Simulation summary

DFT-r2SCAN run on Cu3In2AlO6 (C2/m) finished: cell parameter a = 5.461 Å, lattice constant b = 9.477 Å, lattice parameter c = 6.006 Å, D_calc = 6.099 g/cm^3, average nearest-neighbor distance = 1.902 Å, β angle of the conventional unit cell = 107.9 deg
HSEsol run on LiCu2VS3Se (Cm) finished: polycrystalline transverse sound velocity = 1.992 km/s, elastic-constant Debye temperature TD = 237.0 K
evGW@r²SCAN run on wolframite-type ScTaO4 (P2/c) finished: calculated lowest direct band-gap energy E_dir = 6.852 eV
DFT (LDA) run on ordered Sn0.3Si0.7 (R3m) finished: near-Fermi-level density of states (DOS, window half-width ≈ 0.2 eV) = 0.075 states/eV per atom
r²SCAN+rVV10 run on VPt2Se4Te2 (C2/m) finished: near-Fermi-level density of states (DOS, window half-width ≈ 0.2 eV) = 0.311 states/eV per atom, spin polarization P close to the Fermi level = 33.22 %, Voigt–Reuss–Hill shear modulus = 22.30 GPa, Hill-averaged Young's modulus = 57.77 GPa, largest on-site spin moment = 1.772 μB, polycrystalline Poisson's ratio ν (Hill average) = 0.295
r²SCAN+SOC run on Tl3TeI (C2/m) finished: CBM effective mass = 0.33 mₑ
DFT-PBEsol run on Hf2Ti3NbN6 (P-6m2) finished: resistivity ρ at 300 K = 38.1 μΩ·cm
MS0 run on RuIr2 (I4/mmm) finished: atomic volume = 13.6 A^3/atom
N12 run on Be2Si2P3Bi (C2) finished: lowest optical-branch frequency at the BZ center (negative for an imaginary mode) = 116.0 1/cm
DFT-r2SCAN run on Ba3HfZrTiO9 (P3m1) (remark: doubtful: the cell and its end members may not have kept one structure) finished: formation energy referenced to the P-3m1 phases of Ba3HfZr2O9 and Ba3HfTi2O9 = 0.227 meV per atom
DFT-HSE06 run on ordered Rb0.5K0.5CdAs (P4mm) finished: calculated bandgap energy = 0.82 eV
rev-vdW-DF2 run on Sr2NF (R-3m) (remark: doubtful: it includes the strain energy of another functional's geometry) finished: formation energy from the elements = -2.01 eV per atom
DFT-HSE06 run on NaGaSi (P6_3/mmc) finished: calculated bandgap energy = 0.73 eV
DFT-r2SCAN run on MgLiVO4 (Cmcm) finished: ε∞ (isotropic average) = 3.412, mean long-wavelength refractive index = 1.847
DFT-HSE06 run on AgCdAlTe3 (Cm) finished: formation energy from the elements = -0.51 eV per atom
BEEF-vdW run on CuPt-type PdAg finished: atomic volume = 17.0 A^3/atom
PET-OMat-S+D3(BJ) (machine-learned potential) run on GeBiTe2Se (C2), ε_biax = +0.5% in the (001) plane finished: lowest optical-branch frequency at the BZ center (negative for an imaginary mode) = 19.92 1/cm
DFT-PBEsol run on Cs6OTe2 (Fm-3m) finished: elastic stiffness c44 = 9.05 GPa, polycrystalline Poisson's ratio ν (Hill average) = 0.229, longitudinal wave velocity of the polycrystalline aggregate = 2.264 km/s, polycrystalline transverse sound velocity = 1.343 km/s, elastic-constant Debye temperature TD = 128.7 K
DFT-PBEsol run on ordered Ga0.5Al0.5N (P3m1), 3 GPa (remark: doubtful) finished: κL along the c axis at 300 K = 127.3 W/mK
DFT-PBEsol run on SrPdAl3 (I4mm) finished: lowest optical-branch frequency at the BZ center (negative for an imaginary mode) = 102.9 1/cm, phonon-limited in-plane resistivity ρab at 300 K = 13.78 μΩ·cm, phonon-induced electrical resistivity in the c direction at 300 K = 14.58 μΩ·cm, λe-ph = 0.366, mean free path le of conduction electrons at 300 K = 9.241 nm
r²SCAN+rVV10 run on SnPbGe2 (Pmc2_1), ε_biax = +0.8% in the (001) plane finished: atomic volume = 30.2 A^3/atom
DFT-HSE06 run on Ga2AlP3 (I-4m2), +1.5% biaxial strain parallel to (001), zero out-of-plane strain finished: calculated bandgap energy = 2.25 eV
PBEsol+SOC run on Fe3PbGe2 (P-6m2), same cell size and shape as Fe3Sn2Pb finished: near-Fermi-level density of states (DOS, window half-width ≈ 0.2 eV) = 0.671 states/eV per atom, largest on-site spin moment = 2.478 μB, highest atom-resolved orbital moment mL in absolute value = 0.079 μB
DFT-PBEsol run on Ta2Zr2MoP5 (P-6m2) finished: compression modulus = 181 GPa
PET-OMat-S (machine-learned potential) run on L10 VPt finished: atomic volume = 14.3 A^3/atom [expt.: volume 14.08 Å³/atom (diffraction)]
DFT-HSE06 run on AgAl4Si (I4_1/amd) finished: calculated bandgap energy = 0.00 eV
DFT-r2SCAN run on TlLiCd3O4 (Cm) finished: calculated bandgap energy = 1.57 eV
HISS run on MgNb2O6 (Amm2) (remark: doubtful) finished: CBM effective mass = 1.75 mₑ
DFT-PBEsol run on AuInTe2 (I-42d), same cell size and shape as AgInTe2 finished: lowest optical-branch frequency at the BZ center (negative for an imaginary mode) = 22.78 1/cm
DFT-PBEsol run on ordered Ta0.75Nb0.25As (C2) finished: compression modulus = 188 GPa
HISS run on TiRuCoGa (F-43m), 4 GPa (remark: doubtful) finished: calculated lowest direct band-gap energy E_dir = 0.761 eV
OFR2 run on ScTaC2 (R3m) finished: atomic volume = 12.1 A^3/atom